Simulation summary

PBEsol run on CdZnTe2 (space group No. 33), -1.2% axial strain in the [001] direction finished: calculated band gap = 1.03 eV
PBEsol run on ε-Au3In finished: volume = 17.9 Å³/atom [measured: volume = 17.98 Å³/atom (diffraction)]
r²SCAN run on AlCo2 (space group No. 227) finished: density = 6.597 g/cm³, mean distance to the nearest neighbour = 2.480 Å, lattice constant a = 6.632 Å, mean distance from the Al site to its 16 nearest neighbours = 2.780 Å
DD-r2SCANH run on C4H5BrClN3 (space group P-1) finished: calculated band gap = 4.99 eV